Volume: calculated and measured

Ho2InGe2 (P4/mbm)
- lab: 21.81 Å³/atom (120 K, diffraction)
- calculated, r2SCAN: 22.28 Å³/atom

Sr3Ce(CO3)3(PO4) (R3m)
- lab: 12.88 Å³/atom (diffraction)
- calculated, r2SCAN+U: 12.9 Å³/atom

gibbsite (Al(OH)3)
- lab: 7.64 Å³/atom (diffraction)
- lab: 7.39 Å³/atom (diffraction)
- lab: 7.39 Å³/atom (diffraction)
- lab: 7.54 Å³/atom (diffraction)
- calculated, r2SCAN+rVV10: 7.38 Å³/atom
- calculated, the RPA on the volume (on r2SCAN's orbitals): 7.69 Å³/atom

K2In2As3 (P21/c)
- lab: 28.87 Å³/atom (diffraction)
- lab: 28.71 Å³/atom (diffraction)
- calculated, r2SCAN+rVV10: 28.89 Å³/atom